2H-SiGe, +3.6% (0001) biaxial strain
functional: DFT-HSE06
calculated electronic band gap: 0.44 eV
observed: Si0.5Ge0.5 (alloy, amorphous): optical gap 1.43 eV (film, hydrogenated a-Si,Ge:H, about 50 at.% Ge, magnetron sputtered, Tauc plot)

BiSbO4 [Cmmm], +0.8% strain applied along the [001] axis
functional: HSE06@PBE
calculated electronic band gap: 1.78 eV

ScIn2GaO6 [R3], -1.2% biaxial strain in the (0001) plane
functional: DFT-PBEsol
calculated electronic band gap: 2.27 eV

AlInPAs [P3m1]
functional: DFT-HSE06
calculated electronic band gap: 1.54 eV

InYF6 [P4/mmm], +1.5% (110) biaxial strain
functional: HSE06@PBE
calculated electronic band gap: 6.64 eV

Bi4SeTe5, two-dimensional (2D) nanosheet, +2.4% in-plane uniaxial strain perpendicular to the shortest lattice vector
functional: DFT-PBE
calculated electronic band gap: 0.72 eV

SnO2 [C222_1]
functional: HSEsol
calculated electronic band gap: 3.84 eV
observed: SnO2 (rutile, P42/mnm): band gap 3.8 eV (powder, UV-vis-NIR diffuse reflectance)

Ge3Si [C2/m]
functional: DFT-HSE06
calculated electronic band gap: 0.48 eV

AuAg3 [Cmmm]
functional: WC
calculated electronic band gap: 0.00 eV

FeNi4CuS8 [F-43m], +2% strain applied along the [111] axis
functional: LAK
calculated electronic band gap: 0.00 eV

h-BN [P63/mmc], -1.5% biaxial strain in the (0001) plane
functional: GW (G₀W₀@PBE)
calculated electronic band gap: 5.28 eV
observed: unstrained BN (hexagonal, P63/mmc): band gap 6.0 eV (direct)

ferberite (WFeO4) [P2/c], strained +0.75% in shear between [100] and [010]
functional: DFT-PBE
calculated electronic band gap: 0.00 eV